DFT results

| Crystal | Symmetry | Case | experiment | Theory | Remark | Result |
|---|---|---|---|---|---|---|
| tetragonal Al4Ni4CoMn | #99 | - | - | PBE | - | cell parameter a 2.898 angstrom; unit-cell edge length c 14.38 angstrom; crystal density 6.281 g/cc; mean distance to the closest neighbouring atom 2.493 angstrom; distance from manganese to the closest atom in its first coordination shell 2.475 angstrom; longest Mn–neighbour distance in the first coordination sphere 2.898 angstrom |
| Ni3Sn2Sb2 | Cm | - | - | PBEsol | - | atomic volume 17.8 Å³/atom |
| CsCl-type LuMg | - | - | - | MACE-MPA-0 (machine-learned potential) | - | bulk modulus K 47 GPa |
| rhombohedral W2TaN3 | #155 | - | - | r²SCAN | - | atomic volume 10.4 Å³/atom |
| rhombohedral InBSb2 | #160 | at 2 GPa | - | r²SCAN | - | crystal density 6.439 g/cc; mean distance to the closest neighbouring atom 2.413 angstrom; distance from indium to the closest atom in its first coordination shell 3.007 angstrom; longest In–neighbour distance in the first coordination sphere 3.442 angstrom; volume strain εV -9.434 % |
| orthorhombic Co3Pd2PtSi3 | #38 | - | - | PBEsol | - | heat of formation -0.54 eV/atom |
| ferroelectric LiNbO3 | R3c | -1% uniaxial strain along [11-20] | unstrained LiNbO3 (R3c): a = 5.152, c = 13.834 Å (powder XRD), density = 4.64 g/cm³ (298 K) | PBE | - | unit-cell edge length c 14.04 angstrom; crystal density 4.529 g/cc; mean distance to the closest neighbouring atom 1.917 angstrom; distance from lithium to the closest atom in its first coordination shell 2.060 angstrom; longest Li–neighbour distance in the first coordination sphere 2.278 angstrom; mean ε_trans 0.249 % |
| rhombohedral In5SbAs4 | #160 | - | - | MACE-MPA-0 (machine-learned potential) | - | elastic tensor component C44 16.15 GPa; Poisson's ratio (Voigt–Reuss–Hill average) 0.328; estimated Vickers hardness (empirical correlation) 2.826 GPa; longitudinal wave velocity of the polycrystalline aggregate 3.703 km s⁻¹; transverse acoustic velocity vT in polycrystalline form 1.873 km s⁻¹; ΘD (elastic) 199.0 K |
| cubic CsPbBr3 | Pm-3m | - | - | SCAN | doubtful: it includes the strain energy of another functional's geometry | heat of formation -1.54 eV/atom |
| orthorhombic OsV2P2 | #58 | - | - | PBE | - | atomic volume 13.1 Å³/atom |
| monoclinic Nb5Ta3N8 | #6 | - | - | PBE | - | electronic density of states near the Fermi level (within about 0.4 eV) 0.196 states/eV per atom |
| Sc2Ru3Fe3C2 | P-4m2 | - | - | revPBE | - | net spin moment 0.27 μB per atom |
| monoclinic RuCr2AuO4 | #12 | - | - | MACE-MPA-0 (machine-learned potential) | not the ground state | Hill shear modulus 57.66 GPa; Young's modulus (Voigt–Reuss–Hill average) 154.8 GPa |
| rhombohedral Nb3SrC6 | #160 | - | - | MACE-MPA-0 (machine-learned potential) | - | Hill shear modulus 53.43 GPa; Young's modulus (Voigt–Reuss–Hill average) 144.0 GPa; elastic tensor component C11 293.6 GPa; elastic tensor component C12 132.8 GPa; elastic tensor component C13 97.25 GPa; elastic tensor component C33 209.5 GPa |
| tetragonal ZrHfSe4 | #115 | - | - | HSE06@PBE | - | calculated bandgap energy 1.17 eV |
| orthorhombic TiIrSi2 | #31 | - | - | LAK | doubtful: it includes the strain energy of another functional's geometry | heat of formation -0.55 eV/atom |
| cubic SnZr3 | #225 | on the lattice of Ti3Sn | - | PET-OMat-S (machine-learned potential) | - | lowest Γ-point phonon frequency excluding acoustic modes (imaginary reported as negative) 168.4 1/cm |
| monoclinic Ti2ZrHfSe8 | #6 | - | - | PBE | doubtful: it includes the strain energy of another functional's geometry | heat of formation -1.10 eV/atom |
| Ga3AlO6 | Cm | +2% uniaxial strain along [010] | - | GFN1-xTB (tight binding) | - | strain energy 2.276 meV/atom; uniaxial stress (tension positive) 3.254 GPa |
| HfMoN2 | P3m1 | on the lattice of TiMoN2 | - | PBE | - | mean distance to the closest neighbouring atom 2.143 angstrom; average nearest-neighbor distance at the 6-coordinate Hf site 2.200 angstrom |
| filled skutterudite Fe4LaP12 | - | - | - | PBE | - | net spin moment 0.00 μB per atom |
| monoclinic RbBSe3 | #14 | +0.8% biaxial strain in the (100) plane | - | PBE0@PBE | - | calculated Eg (direct) 3.365 eV |
| rhombohedral AlGaIn2Se6 | #146 | +2.25% uniaxial strain along [0001] | - | PBEsol | - | mean ε_trans -0.544 % |
| triclinic WCuSe4 | #2 | - | - | r²SCAN | - | heat of formation -0.15 eV/atom |